First-principles data

According to HSEsol, rock-salt BaS (space group Fm-3m, #225) has a static dielectric constant κ of 13.0. In the lab, it shows a static permittivity of 11.3.

At the r²SCAN+rVV10 level, diopside (CaMgO6Si2) shows a static dielectric constant κ of 8.0. In the lab, CaMgO6Si2 (C2/c) shows a static permittivity of 7.16 (diopside, 60 Hz, 250 mesh powder in liquid, powder in dielectric liquid).

At the r²SCAN0 level, 1T-S2Zr shows a static dielectric constant κ of 25.1. Experiment gives S2Zr (P-3m1) a static permittivity of 34.5 (CdI2 type, in the basal plane, 298 K, from oscillator fit to reflectance, infrared reflectance).

At the revPBE level, monoclinic double perovskite InNbO6Sr2 shows a static dielectric constant κ of 32.7. Experiment gives InNbO6Sr2 (phase not stated) a static permittivity of 26 (ceramic, microwave frequency).

According to PBE+D3, Ba3MgO9Sb2 (space group P6_3/mmc, #194) has a static dielectric constant κ of 20.1. As measured, it has a static permittivity of 21.5 (ceramic, at 5.1 GHz).

At the r²SCAN+D4 level, zinc-blende BP (space group F-43m) shows a static dielectric constant κ of 8.8. Experimentally, it has a static permittivity of 11.

At the HSEsol level, PbHfO3 (space group Pbam) shows a static dielectric constant κ of 87.6. Experimentally, it has a static permittivity of 390 (300 K, at 100 kHz).

At the HSE06 level, cryolite (AlF6Na3) shows a static dielectric constant κ of 6.8. In experiments on it, the static permittivity is 8.13 (cryolite).

According to r²SCANh, B4C (space group Cm, #8) has a static dielectric constant κ of 7.6. In the lab, B4C (rhombohedral, R-3m) shows a static permittivity of 10.

According to r²SCAN+D3, Ba2Ge2O8Ti (space group Cmm2, #35) has a static dielectric constant κ of 19.8.

At the BLYP level, BaF4Ni (space group Cmc2_1, #36) shows a static dielectric constant κ of 12.8.

At the HSEsol level, rock-salt EuTe (space group Fm-3m, #225) shows a static dielectric constant κ of 12.0. Experiment gives EuTe (Fm-3m) a static permittivity of 8.23.